DFT results

Task: estimate the hybrid DFT (HSE06) result for ZrZnAs2 (P3m1).
Answer: theoretical energy band gap 0.00 eV

Task: estimate the hybrid DFT (HSE06) result for Mn2BPN4 (I-4).
Answer: theoretical energy band gap 2.90 eV

Q: What does r²SCAN+rVV10 give for MgGa2Te2 (I41/amd)?
A: The theoretical energy band gap is 0.00 eV.

Q: What does hybrid DFT (HSE06) give for Si3P4 (C2/m)?
A: The theoretical energy band gap is 1.43 eV.

Task: estimate the hybrid DFT (HSE06) result for ordered GaGe0.75Si0.25Se (P-3m1).
Answer: theoretical energy band gap 1.33 eV

Q: What does DFT (r2SCAN) give for Mg3GaO2 (P63/mmc)?
A: The theoretical energy band gap is 0.00 eV.

Task: estimate the r²SCAN+rVV10 result for CdZn2I6 (Fdd2).
Answer: theoretical energy band gap 3.46 eV

Task: estimate the hybrid DFT (HSE06) result for Al4Rh2O9 (P63/mcm).
Answer: theoretical energy band gap 4.15 eV

Q: What does hybrid DFT (HSE06) give for Sr3Bi2S5F2 (Imm2)?
A: The theoretical energy band gap is 1.21 eV.

Task: estimate the r²SCAN+rVV10 result for PbPt2O4 (P-1).
Answer: theoretical energy band gap 0.00 eV

Q: What does hybrid DFT (HSE06) give for Sb2Te2Se (P-3m1)?
A: The theoretical energy band gap is 0.42 eV.
When Sb2Te2Se (alloy, R-3m) is measured, the band gap is 0.38 eV (4.2 K, infrared transmission).

Task: estimate the hybrid DFT (HSE06) result for HfB2O5 (Pbcn).
Answer: theoretical energy band gap 6.89 eV

Task: estimate the hybrid DFT (HSE06) result for zinc blende ZnO.
Answer: theoretical energy band gap 2.40 eV
Experimentally, it has a band gap of 3.27 eV (zinc blende).

Task: estimate the hybrid DFT (HSE06) result for PtRe2O6 (P-31m).
Answer: theoretical energy band gap 0.92 eV

Task: estimate the DFT (PBEsol) result for TmGaAl (P-6m2) (remark: 4f levels left out).
Answer: theoretical energy band gap 0.00 eV

Task: estimate the r²SCAN+rVV10 result for Ag2Hg3Ge3S6 (I-4m2).
Answer: theoretical energy band gap 0.00 eV

Q: What does DFT (r2SCAN) give for NaTl2ScF6 (Fm-3m)?
A: The theoretical energy band gap is 4.97 eV.

Q: What does hybrid DFT (HSE06) give for CoAlSi6 (R-3)?
A: The theoretical energy band gap is 0.06 eV.

Task: estimate the DFT (r2SCAN) result for Na2In2Bi2Sb5As (Pmn21).
Answer: theoretical energy band gap 0.50 eV

Task: estimate the an optimally tuned hybrid with spin-orbit coupling result for K2YScO4 (R-3m).
Answer: theoretical energy band gap 6.38 eV

Task: estimate the hybrid DFT (HSE06) result for ordered Hg0.25Cd0.5Zn0.25Se (Pmn21).
Answer: theoretical energy band gap 1.28 eV

Task: estimate the hybrid DFT (HSE06) result for Sr2HfSi2O8 (R-3m).
Answer: theoretical energy band gap 4.84 eV

Task: estimate the r²SCANh result for Li7Nb7WO24 (R3).
Answer: theoretical energy band gap 5.14 eV

Task: estimate the hybrid DFT (HSE06) result for KGeB6 (Cmce).
Answer: theoretical energy band gap 0.00 eV

Task: estimate the hybrid DFT (HSE06) result for calcium metavanadate (I4mm).
Answer: theoretical energy band gap 1.25 eV

Task: estimate the HSE06 with spin-orbit coupling result for SbAsTe2S (P3m1).
Answer: theoretical energy band gap 0.52 eV

Task: estimate the r²SCAN+rVV10 result for La3Ag (Pm-3m).
Answer: theoretical energy band gap 0.00 eV

Q: What does hybrid DFT (HSE06) give for TlYSe2 (R-3m)?
A: The theoretical energy band gap is 1.75 eV.

Task: estimate the hybrid DFT (HSE06) result for La3Au3As4 (I-43d).
Answer: theoretical energy band gap 1.16 eV

Q: What does hybrid DFT (HSE06) give for LiCu5HfWTe8 (Imm2)?
A: The theoretical energy band gap is 1.21 eV.

Task: estimate the r²SCANh result for DyScS3 (Pnma) (remark: 4f levels left out).
Answer: theoretical energy band gap 2.73 eV

Q: What does DFT (r2SCAN) give for Mn3FePd6 (Cm)?
A: The theoretical energy band gap is 0.00 eV.